DFT results

orthorhombic BaGe2 by r²SCANh => atomic volume 30.6 Å³ per atom [experiment: BaGe2 (I41/amd): volume = 27.93 Å³/atom (diffraction)]